When FMg<sub>4</sub>N<sub>2</sub>Na<sub>2</sub>P<sub>4</sub>RbTh<sub>2</sub> in I4/mmm, No. 139 is calculated with r2SCAN+rVV10, the formation enthalpy is -1.4 eV per atom.
When CaLi<sub>3</sub>N<sub>4</sub>SiY in C2/m, No. 12 is calculated with DFT-r2SCAN, the crystal density is 3.50 g cm⁻³, the energy relative to competing phases is 68 meV atom⁻¹ and the cohesive energy is 4.65 eV per atom.
When Al<sub>4</sub>Y in Imma, No. 74 is calculated with DFT-r2SCAN, the volume per atom is 19 Å^3/atom.
We ran DFT-HSE06 on AsOYZn in P4/nmm, No. 129 and found that its calculated lowest direct bandgap is 1.81 eV and its calculated band gap including spin-orbit coupling is 1.71 eV. In the lab, it shows a band gap of 1.9 eV (optical).
When Co<sub>2</sub>Ge<sub>2</sub>U in I4/mmm, No. 139 is calculated with DFT-r2SCAN, the formation enthalpy is -0.4 eV per atom.
We ran band alignment in G0W0 (on r2SCAN's bands) on the (10-10) surface plane of langasite-type Ba<sub>3</sub>O<sub>14</sub>P<sub>2</sub>TeZn<sub>3</sub> and found that its IP (G0W0, most stable surface) is 7.29 eV and its electron affinity from one-shot GW is 1.33 eV.
We ran vdW-DF-cx on FNSi in P-3m1, No. 164 and found that its volume per atom is 12 Å^3/atom.
When AuInSn in F-43m, No. 216 is calculated with DFT-r2SCAN, the mean energy for a set of vacant lattice sites is 0.58 eV.
When Bi<sub>4</sub>Cu<sub>2</sub>Te in R-3m, No. 166 is calculated with r2SCAN+rVV10, the crystal density is 8.69 g cm⁻³, the energy relative to competing phases is 142 meV atom⁻¹, the cohesive energy is 2.92 eV per atom and the density of states at the Fermi energy is 0.10 per eV per atom.
When silver tetrachlorogallate (AgGaCl<sub>4</sub>) in P-42c, No. 112 is calculated with DFT-HSE06, the formation enthalpy is -1.1 eV per atom.
When Be<sub>3</sub>Cu in P-4m2, No. 115 is calculated with DFT-r2SCAN, the magnetic moment per atom is 0.0 μB/atom.
We ran DFT-r2SCAN on La<sub>8</sub>N<sub>16</sub>SrZr<sub>7</sub> in P1, No. 1 and found that its modulus of elasticity in shear is 107 GPa and its modulus of elasticity is 268 GPa.